PBEsol run on Zr2TiHfN4 (P3m1, No. 156) finished: mean atomic volume = 11.1 Å^3/atom
HSE06 run on 3C-SiC, +1% biaxial strain in the (111) plane finished: computed direct band gap = 5.679 eV; vs measured: unstrained SiC (3C, F-43m): smallest direct gap = 6.0 eV (298 K)
AM05 run on BaCa4Cd (P4/mmm, No. 123) finished: mean atomic volume = 37.3 Å^3/atom
PBEsol run on TiNbMo2 (Pm, No. 6) finished: density of electronic states g(E) within roughly 0.2 eV on either side of the Fermi level = 1.031 states/eV per atom, ⟨vF⟩ = 4.051 10⁵ m/s, isotropic shear modulus μ (Hill approximation) = 63.75 GPa, E_Hill = 173.4 GPa, directionally averaged bare plasma frequency = 6.450 eV, ρ × λ (directional average) = 6.383 10⁻¹⁶ Ω m²
AM05 run on TiTaWAl (F-43m, No. 216) (remark: doubtful: it includes the strain energy of another functional's geometry) finished: E_form = -0.17 eV per atom
GFN1-xTB (tight binding) run on B1 InN, +1% uniaxial strain along [111] finished: mean atomic volume = 14.4 Å^3/atom; vs measured: unstrained InN (P63mc): volume = 15.39 Å³/atom (diffraction)
PET-OMat-S (machine-learned potential) run on Mn5Mo (C2/m, No. 12) finished: mean atomic volume = 12.0 Å^3/atom
LDA run on Cu4Si (I4/m, No. 87) finished: computed bandgap = 0.00 eV
r2SCAN run on RbK2InCl4 (P2/m), -0.75% biaxial strain in the (001) plane finished: mean atomic volume = 32.5 Å^3/atom
PBEsol run on AgCdIrH6 (F-43m, No. 216) (remark: without LO-TO splitting) finished: ω_max(Γ) = 2068 1/cm
HSE06 run on Y2NiAg (Amm2, No. 38) (remark: without LO-TO splitting) finished: ω_max(Γ) = 190 1/cm
r2SCAN run on Hg7Se3Te4 (R3m, No. 160) finished: E_form = -0.21 eV per atom
r2SCAN+D3(BJ) run on In2Ga2S3Se (R3m, No. 160) finished: computed direct band gap = 1.268 eV
r2SCAN run on Cs3KAu2As2 (Pm, No. 6) finished: hole effective mass (harmonic mean over directions) = 1.427 m_e, highest Γ-point phonon frequency of the simulation cell = 203.6 1/cm
PET-OMat-S (machine-learned potential) run on ordered Sr0.75Ca0.25O (Pm-3m, No. 221), +0.5% uniaxial strain along [001] finished: energy difference ΔE with respect to the unstrained lattice = 0.167 meV per atom, σ_uniaxial (tensile > 0) = 0.673 GPa
PBEsol run on Ag2CuIn (P4/mmm, No. 123) finished: density of electronic states g(E) within roughly 0.2 eV on either side of the Fermi level = 0.286 states/eV per atom, ⟨vF⟩ = 11.64 10⁵ m/s, isotropic shear modulus μ (Hill approximation) = 29.08 GPa, E_Hill = 80.27 GPa, elastic modulus C11 = 129.7 GPa, elastic modulus C12 = 113.4 GPa
PET-OMat-S (machine-learned potential) run on ZrMo2N3 (P4/mmm) finished: lowest zone-center optical phonon frequency (negative if imaginary) = -287.2 1/cm
PET-OMat-S (machine-learned potential) run on ordered Mg0.5Cd0.5Se (P4/mmm, No. 123) (remark: without LO-TO splitting) finished: ω_max(Γ) = 167 1/cm
HSE06 run on WTi5C6 (P-6m2, No. 187) finished: computed bandgap = 0.00 eV
PBEsol run on Ni6HfAl (P-6m2, No. 187) (remark: without LO-TO splitting) finished: ω_max(Γ) = 309 1/cm
rev-vdW-DF2 run on 2H-MoTe2 (P63/mmc), -2% biaxial strain in the (0001) plane finished: mean atomic volume = 24.6 Å^3/atom; vs measured: unstrained MoTe2 (P63/mmc): volume = 24.96 Å³/atom (diffraction)
PET-OMat-S (machine-learned potential) run on Ta2V2WCr (P4mm, No. 99) finished: elastic modulus C44 = 20.31 GPa, ν (Hill average) = 0.412, polycrystalline longitudinal elastic wave velocity vl = 4.453 km/s, S-wave velocity of the polycrystalline material = 1.720 km/s, Debye temperature from elastic constants = 234.4 K
rVV10 run on Nb2SiGeSe2 (P-4m2, No. 115) finished: density of electronic states g(E) within roughly 0.4 eV on either side of the Fermi level = 0.482 states/eV per atom, highest Γ-point phonon frequency of the simulation cell = 410.6 1/cm
HLE17 run on Rb2MgCdF6 (Fm-3m, No. 225) finished: average electron effective mass = 0.68 m_e